Simulation summary

- Pd2 Pt3 Zn4 (P-3m1): HISS calculated band gap 0.0 eV
- Mo1 Nb1, thin (110)-oriented layer, roughly 9 Å in thickness, outermost Nb sites occupied by W: vdW-DF-cx calculated band gap 0.0 eV
- cadmium cyanamide (CdCN2) (R-3m): HISS calculated band gap 4.3 eV
- Cl6 Hg1 K2 Mn1 (P-1), (110) surface plane, t_film = 3.6 Å: r2SCAN+rVV10 (remark: not the ground state; doubtful: the cells may differ in a second way, such as a distortion that only some of them made, so their differences needn't come from the stated change) calculated band gap 1.9 eV
- Nb7 Ta2 (C2/m), (010) surface plane, t_film = 4.6 Å: PBEsol+DMFT calculated band gap 0.0 eV
- Co1 Cu3 Ni2 (Pm): HSE12s calculated band gap 0.0 eV
- Pd1 Pt1 Se2 Te2 (Pc), (010) surface plane, t_film = 6.5 Å: HSE calculated band gap 0.9 eV
- La3 O6 Sc1 Y2 (C2/m): HSE calculated band gap 0.0 eV
- Ag5 Sn1 (C2/m), (100) surface plane, t_film = 9.5 Å: HISS calculated band gap 0.0 eV
- Cl6 Nb1 Rb1 (R-3m), (11-20) surface plane, t_film = 19.2 Å: HSE calculated band gap 3.3 eV
- Ni3CuSn3 (Cm), (010) surface, 8.1 Å film: r²SCAN calculated band gap 0.0 eV
- lutetium oxyselenide (Lu2O2Se) (P6_3/mmc), (11-20) surface plane, t_film = 3.7 Å: HSE calculated band gap 3.6 eV
- Rb4 S1 Se4 Te1 (Cm): LDA calculated band gap 0.7 eV
- Co1 Ir8 (I4/mmm), (110) surface plane, t_film = 11.4 Å: HSE calculated band gap 0.0 eV
- InGaGe2Te6 (P312): LDA calculated band gap 0.0 eV
- Al1 Cu3 Ti2 (Cmmm), (010) surface plane, t_film = 12.7 Å: GGA-PBEsol calculated band gap 0.0 eV
- Cu7 Ni2 (P-31m), (10-10) surface plane, t_film = 3.7 Å: GGA-PBEsol calculated band gap 0.0 eV
- lanthanum diselenide (LaSe2) (P2_1/c), (001) surface plane, t_film = 16.8 Å: GGA-PBEsol calculated band gap 0.7 eV [experiment: LaSe2 (P21/c): band gap 1.06 eV (film, optical transmission)]
- Pt7 Ti1 (I4/mmm), (100) surface plane, t_film = 7.8 Å: SG4 calculated band gap 0.0 eV
- Y3RhPd2InSn2 (Amm2): r2SCAN+SOC calculated band gap 0.0 eV
- Ca3YZr2N6 (C2/m), (010) surface, 10.0 Å film: GGA-PBEsol calculated band gap 0.0 eV
- Zr2Ga (P63/mmc), (10-10) surface, 16.7 Å film: r2SCAN+D3(BJ) calculated band gap 0.0 eV [experiment: bulk Zr2Ga (C16, I4/mcm): band gap 0 eV (a metal, no gap)]
- scandium niobate (ScNbO4) (C2/m): HSE calculated band gap 4.9 eV [experiment: ScNbO4 (monoclinic wolframite-type, P2/c): band gap 4.8 eV (powder, UV-vis diffuse reflectance)]
- Lu1 O2 (C2/m): DD-RSH-CAM calculated band gap 7.6 eV
- Ti2Ag5 (I4/mmm), (110) surface, 4.1 Å film: HSE calculated band gap 0.0 eV
- Hf1 In4 Pd5 (P4/mmm): HISS calculated band gap 0.0 eV
- ZrPo (P63/mmc), (10-10) surface, 6.5 Å film: r²SCAN calculated band gap 0.0 eV
- BeZnTe2 (Cm), (010) surface, 10.3 Å film: HISS calculated band gap 2.8 eV
- Sr3Ca5Ni2S12 (R32): HSE calculated band gap 1.1 eV
- Y3Se2 (R-3c), (10-11) surface, 14.2 Å film: HSEsol calculated band gap 0.0 eV
- W6PdIr (Pm-3): r²SCAN calculated band gap 0.0 eV
- Ag1 Au1 Cu1 Pd1 (P4mm), (110) surface plane, t_film = 6.1 Å: r²SCAN calculated band gap 0.0 eV